Calculated properties

When a (010) slab of orthorhombic Li1 Rb2 S4 V1 (Fddd) (film thickness 16.3 Å) is calculated with HSE06, the calculated E_gap is 2.1 eV.

When a (100) slab of tetragonal La1 P1 Sc1 (I4/mmm) (film thickness 8.3 Å) is calculated with r2SCAN+SOC, the calculated E_gap is 0.0 eV.

When the (001) surface of BeP2 (C2/c) (11.2 Å film) is calculated with HISS, the calculated E_gap is 1.6 eV.

We ran M08-HX on monoclinic As2 B8 Bi3 P2 Sb1 (Pm) and found that its calculated E_gap is 2.6 eV.

When rhombohedral Bi1 Ca2 Sb1 (R3m) is calculated with r2SCAN+SOC, the calculated E_gap is 0.0 eV.

We ran r2SCAN on tetragonal Mg7 Pb1 S4 Se2 Te2 (I4mm) and found that its calculated E_gap is 1.0 eV.

When VOF2 (Imm2) is calculated with rev-vdW-DF2, the calculated E_gap is 0.5 eV.

When the (100) surface of In2Te (Cmcm) (6.5 Å film) is calculated with HSE12s, the calculated E_gap is 0.0 eV.

When a (110) slab of orthorhombic As1 Co1 O4 (Imma) (film thickness 10.0 Å) is calculated with HSE12, the calculated E_gap is 4.2 eV.

When the (110) surface of IrIn3 (Pnma) (13.9 Å film) is calculated with HSE06, the calculated E_gap is 0.0 eV. Experimentally, bulk IrIn3 (P42/mnm) has a band gap of 0 eV (metallic, no gap).

We ran mTASK on a (11-20) surface slab of Al1 Ba1 H1 Sn1 (around 11 Å in thickness, indices relative to the ordered structure's axes) and found that its calculated E_gap is 1.0 eV.

When tetragonal Se4 Ti5 (I4/m) is calculated with OFR2, the calculated E_gap is 0.0 eV.

When a (10-10) slab of rhombohedral Mg1 N2 V1 (R-3m) (film thickness 6.7 Å) is calculated with HISS, the calculated E_gap is 1.2 eV.

We ran LDA+U on a (001) slab of monoclinic F4 Li1 Mn1 (P2_1/c) (film thickness 13.1 Å) and found that its calculated E_gap is 2.1 eV.

When a (100) slab of tetragonal Ni1 P2 Y1 (I-4m2) (film thickness 7.5 Å) is calculated with HSE06, the calculated E_gap is 0.0 eV.

When a (100) slab of tetragonal Al1 B2 Fe2 (P4/mbm) (film thickness 8.3 Å) is calculated with PBEsol, the calculated E_gap is 0.0 eV. In the lab, bulk Al1 B2 Fe2 (Cmmm) shows a band gap of 0 eV (metallic, no gap).

We ran rev-vdW-DF2 on triclinic Cs1 K2 Pd1 Pt1 Rb1 Te4 (P1) and found that its calculated E_gap is 0.7 eV.

When 1T-NbTe2 (P-3m1) is calculated with HSE06+D3(BJ), the calculated E_gap is 0.0 eV. Experiment gives NbTe2 (C2/m) a band gap of 0 eV (a metal, no gap).

We ran evGW@r2SCAN on trigonal O8 Si1 Sr1 V2 (P-3) and found that its calculated E_gap is 6.5 eV.

When a (100) slab of orthorhombic Ag1 In1 Se2 (Pna2_1) (film thickness 3.7 Å) is calculated with HSE06, the calculated E_gap is 2.9 eV. Measurements on bulk Ag1 In1 Se2 (chalcopyrite, I-42d) find a band gap of 1.24 eV (300 K).

When a (010) slab of monoclinic Co1 Te1 Y3 (P2_1/m) (film thickness 3.9 Å) is calculated with vdW-DF-cx, the calculated E_gap is 0.0 eV.

We ran WC on a (001) slab of monoclinic Nb6 Ti2 Zr1 (C2/m) (film thickness 14.0 Å) and found that its calculated E_gap is 0.0 eV.

When Au3InSbBi (P21/m) is calculated with AM05, the calculated E_gap is 0.0 eV.

When a (010) slab of cation-ordered orthorhombic ZnTiN2 (film thickness 16.2 Å) is calculated with HSE06, the calculated E_gap is 3.0 eV.

We ran HISS on a (010) slab of orthorhombic Cl2 Cu1 Li4 N1 (Immm) (film thickness 14.7 Å) and found that its calculated E_gap is 1.1 eV.

We ran HISS on a (110) slab of cubic Ru1 V3 (Fm-3m) (film thickness 10.4 Å) and found that its calculated E_gap is 0.0 eV.

When a (001) surface slab of Hf1 In2 (around 13 angstroms thick, outermost indium swapped out for gallium) is calculated with HSE06, the calculated E_gap is 0.0 eV.

When Rh2NiInB (P4/mmm) is calculated with HSE06, the calculated E_gap is 0.0 eV.

We ran PBEsol on a (10-10) slab of hexagonal La3 Ni1 Rh2 Sn3 (P-62m) (film thickness 6.5 Å) and found that its calculated E_gap is 0.0 eV.

We ran HSE06 on the (10-10) surface of Zr2Ni4ZnAl (P-3m1) (3.5 Å film) and found that its calculated E_gap is 0.0 eV.

We ran HSE06 on the (100) surface of CaPtAl (Pnma) (7.1 Å film) and found that its calculated E_gap is 0.0 eV.

We ran r2SCAN+SOC on a (100) slab of orthorhombic Au2 Bi1 Sn1 (Pmmn) (film thickness 4.4 Å) and found that its calculated E_gap is 0.0 eV.